When a neutral Ag monovacancy in In$_{2}$AgNb (#123) (32-atom cell, from the pure elements) is calculated with MS-B86bl (remark: doubtful: it includes the strain energy of another functional's geometry), the formation energy is 0.89 eV.

When the TcUC$_{2}$ (001) surface (#62) (11.0 Å film) is calculated with optPBE-vdW, the work function is 4.82 eV.

We ran HSE03 on a sheet of ScGeBiTe4 (R3m) (1 layer) and found that its calculated smallest direct gap is 1.190 eV.

We ran DFT-r2SCAN on a neutral Tl vacancy in Tl2CuNiF6 (P4/mmm) (30-atom cell) (remark: not the ground state; doubtful) and found that its density of states within about 0.4 eV of the Fermi level is 0.318 states/eV per atom, its spin polarisation near the Fermi level is -48.63 % and its net spin moment of the cell is 9.995 μB.

When a Ca-for-Ba substitution (14-fold site) in Ag$_{2}$Ba$_{3}$ (#148) (1 in 18) is calculated with DFT-r2SCAN, the density of states within about 0.4 eV of the Fermi level is 0.953 states/eV per atom.

When the W$_{2}$TaZrC$_{4}$ (001) surface (#11) (9.0 Å film) is calculated with DFT-r2SCAN, the surface energy is 1.48 J/m2.

When CoCaLiH$_{6}$ (#216) is calculated with HSEsol, the calculated band gap is 4.31 eV.

When a neutral Mo monovacancy (next to 2 Mo and 6 Nb) in Mo$_{5}$Nb$_{3}$ (#229) (32-atom cell) is calculated with DFT-r2SCAN, the density of states within about 0.4 eV of the Fermi level is 0.647 states/eV per atom.

When the (001) surface of ScGe2 (Cmcm) (7.6 Å film) is calculated with HISS, the calculated band gap is 0.00 eV. Experimentally, bulk ScGe2 (Cmcm) has a band gap of 0 eV (a metal, no gap).

We ran HSE12 on the YLaSbO$_{2}$ (100) surface (#107) (3.9 Å film) (remark: doubtful: it includes the strain energy of another functional's geometry) and found that its surface energy is 0.80 J/m2.

We ran DFT-r2SCAN on neutral C in an interstitial position in CoPdO$_{2}$ delafossite (28-atom cell) and found that its largest shift of a host atom is 0.183 Å.

We ran DFT-r2SCAN on the SnPd$_{6}$La$_{2}$ (10$\bar{1}$1) surface (#164) (11.6 Å film) and found that its work function is 2.77 eV.